Calculated properties

## rhombohedral GeSb2Se4 (#166), -2.25% [0001] uniaxial strain, lateral dimensions fixed
LDA results
energy relative to the unstrained cell: 2.816 meV/atom
uniaxial stress, positive in tension: -1.745 GPa

## hexagonal Ca4Nb2O9 (#176)
PBEsol results
lattice constant a: 5.623 Å
lattice constant c: 14.97 Å
density: 3.971 g/cm³
mean distance to the nearest neighbour: 2.044 Å

## orthorhombic Mg2PbSnS4 (#25)
r2SCAN results
energy of formation: -1.05 eV/atom

## trigonal HfTi2SiC4 (#156)
PBEsol results
mean electron mass: 0.60 m_e

## tetragonal Li2ZnSiS4 (#82)
PET-OMAD-S (machine-learned potential) results
volume: 19.0 Å³/atom

## monoclinic TaNbRuCu (#10)
PBEsol results
volume: 15.0 Å³/atom

## AlSiP (R3m), +2.25% biaxial strain in the (11-20) plane, other dimensions held
PBEsol0 results
calculated smallest direct gap: 3.139 eV

## monoclinic TaNb2Mo3Al2 (#5)
PBEsol results
bulk modulus: 206 GPa

## tetragonal Al6P5As (#115)
PBEsol results
elastic constant C13: 64.23 GPa
elastic constant C33: 124.0 GPa
elastic constant C44: 57.87 GPa
Poisson's ratio (Hill average): 0.275
Vickers hardness (empirical estimate): 6.735 GPa
longitudinal speed of sound in a polycrystal: 7.437 km/s

## orthorhombic NaAlPoTe (#46)
r2SCAN results
volume: 30.7 Å³/atom

## cubic Ca3SiO5 (#215)
LDA results
energy of formation: -3.49 eV/atom
measured: Ca3SiO5 (phase not stated): formation enthalpy = -2931 kJ/mol (298 K)

## MgZnS2 (R3m), -4.5% biaxial strain in the (0001) plane
PBEsol results
energy relative to the unstrained cell: 36.38 meV/atom
mean in-plane stress, positive in tension: -6.263 GPa

## monoclinic ordered Na0.5Cs0.5LaTe2 (#10)
AM05 results
lowest optical phonon at the zone centre (negative if imaginary): 20.49 cm⁻¹

## tetragonal KTaN2 (#122)
GW (G₀W₀@PBEsol) results
calculated smallest direct gap: 3.516 eV
measured: KTaN2 (Pbca): band gap = 2.5 eV (powder, diffuse reflectance)

## hexagonal TiVInC (#187)
BLYP results
calculated band gap: 0.00 eV

## tetragonal Zr2PdGe (#123)
HSE06 results
density of states within about 0.2 eV of the Fermi level: 0.733 states/eV per atom
mean Fermi velocity: 4.250 10⁵ m/s

## rhombohedral ordered Hg0.2Cd0.8Se0.2Te0.8 (#160), biaxial ε∥ = -0.75%, (0001) plane
PBEsol+D3(BJ) results
calculated band gap: 0.00 eV

## trigonal TiTaGaC (#164), biaxial ε∥ = -1.5%, (0001) plane
HISS results
calculated band gap: 0.00 eV

## orthorhombic CuIr3 (#65), uniaxially strained by +1.2% along [100]
HSE06 results
lowest optical phonon at the zone centre (negative if imaginary): -30.20 cm⁻¹

## orthorhombic Ta2WAl9 (#69)
PBEsol results
remark: without LO-TO splitting
top optical phonon: 393 cm-1

## monoclinic SnGe5P6 (#8)
r2SCAN results
density of states within about 0.4 eV of the Fermi level: 0.050 states/eV per atom

## BaSrCa2S4 (Cmmm)
PET-OMAD-S+D3(BJ) (machine-learned potential) results
energy of formation: -2.28 eV/atom

## Lu3AsS2 (P-3m1)
rev-vdW-DF2 results
density of states within about 0.2 eV of the Fermi level: 0.344 states/eV per atom

## hexagonal ordered CuGa0.5Al0.5O2 (#187)
TASK results
remark: doubtful
hole mass (harmonic mean over directions): 1.636 m_e